{"formula": "Au2GaSc(001) surface", "sg": "Amm2, no. 38", "xc": "RPBE", "remark": "on the first side of (001), next to Au and Ga", "dissociative adsorption barrier of gas-phase H2 (RPBE) [eV]": 1.02, "RPBE transition-state energy for H2 dissociation [eV]": 1.02}
{"formula": "O18Ru8Sr3", "sg": "C2/m, no. 12", "xc": "r2SCAN", "magnetic moment per atom [μB/atom]": 0.28}
{"formula": "CuGe2Ni7Si2(210) surface", "sg": "Pm, no. 6", "case": "slab: large", "xc": "r2SCAN", "hydrogen adsorption energy calculated with the r²SCAN functional [eV]": -0.65}
{"formula": "CaGa2Pd2", "sg": "I4/mmm, no. 139", "xc": "r2SCAN", "shear modulus G [GPa]": 27, "tensile modulus [GPa]": 73}
{"formula": "Ag4V2O7", "sg": "C2/c", "xc": "r2SCAN", "bulk modulus K [GPa]": 38}
{"formula": "BeCoNiSi", "sg": "P4/nmm, no. 129", "xc": "r2SCAN", "maximum local magnetic moment [Bohr magnetons]": 0.71, "μ_0M_s [T]": 0.22, "magnitude of the spin polarisation P at the Fermi energy [%]": 27, "energy by which FM order is favored over the best competing order [meV per magnetic atom]": 27.5}
{"formula": "Cl7CsMg2Rb2", "sg": "I4/mmm, no. 139", "xc": "r²SCAN+rVV10", "magnetic moment per atom [μB/atom]": 0.00}
{"formula": "bytízite (Cu3SbSe3)", "measured": "optical gap = 0.95 eV (roughly, from a Tauc plot for an indirect gap, at room temperature, by optical absorption, on a powder)", "xc": "HSE06+D3", "calculated electronic band gap [eV]": 1.36}
{"formula": "RbZr4O2N3", "sg": "R-3m", "xc": "r2SCAN", "magnetic moment per atom [μB/atom]": 0.00}
{"formula": "B4H2N4O7Si4", "sg": "P-1, no. 2", "xc": "r²SCAN+rVV10", "remark": "no self-trapped carrier was found", "self-trapping energy for holes [eV]": 0.00}
{"formula": "Au6Co5MnO12(0001) surface", "sg": "C2/m, no. 12", "xc": "r2SCAN", "E_surf [J/m²]": 0.85}
{"formula": "SrHfO3", "sg": "Pnma", "case": "(001) surface", "xc": "r2SCAN", "E_surf [J/m²]": 1.32}
{"formula": "BaMn2Sb2", "sg": "I4/mmm, no. 139", "xc": "r²SCAN+rVV10", "formation energy per atom [eV/atom]": -0.74}
{"formula": "CsLiCuBi", "sg": "P-3m1", "xc": "r²SCAN+rVV10", "remark": "the magnetic order is undecided", "maximum local magnetic moment [Bohr magnetons]": 0.03, "μ_0M_s [T]": 0.02, "magnitude of the spin polarisation P at the Fermi energy [%]": 21}
{"formula": "OTi6", "sg": "P-31c, no. 163", "xc": "r2SCAN", "shear modulus G [GPa]": 30, "tensile modulus [GPa]": 84}
{"formula": "In3O2Sr7(010) surface", "sg": "Cmmm, no. 65", "xc": "RPBE", "nitrogen adsorption energy calculated with the RPBE functional [eV]": -0.40}
{"formula": "AgCuO2", "sg": "C2/m, no. 12", "xc": "r2SCAN", "magnetic moment per atom [μB/atom]": 0.00}
{"formula": "MgMo2Si2(310) surface", "sg": "P4/mbm, no. 127", "xc": "r2SCAN", "E_surf [J/m²]": 2.21}
{"formula": "KLaMgO6W", "sg": "Pc, no. 7", "xc": "r2SCAN", "formation energy per atom [eV/atom]": -2.88}
{"formula": "Ba3Ca4Cl2H12(11-20) surface", "sg": "P-6, no. 174", "xc": "r2SCAN", "E_surf [J/m²]": 0.47}
{"formula": "C2InS2Ta3", "sg": "R-3m, no. 166", "xc": "r2SCAN", "calculated electronic band gap [eV]": 0.00}
{"formula": "CaGe2N4Zn", "sg": "I-4, no. 82", "xc": "r2SCAN", "magnetic moment per atom [μB/atom]": 0.00}
{"formula": "Ca3Y2GeS4", "sg": "C2/m", "case": "(40-1) surface", "xc": "r2SCAN", "E_surf [J/m²]": 0.68}
{"formula": "AlB4Mn4", "sg": "Immm, no. 71", "case": "element: Al", "xc": "r2SCAN", "E_surf for the lowest-energy termination of the most easily formed face [J/m²]": 1.62, "WF of the most easily formed facet in its most stable termination [eV]": 4.03, "top-view Al coverage of the most stable facet [%]": 88}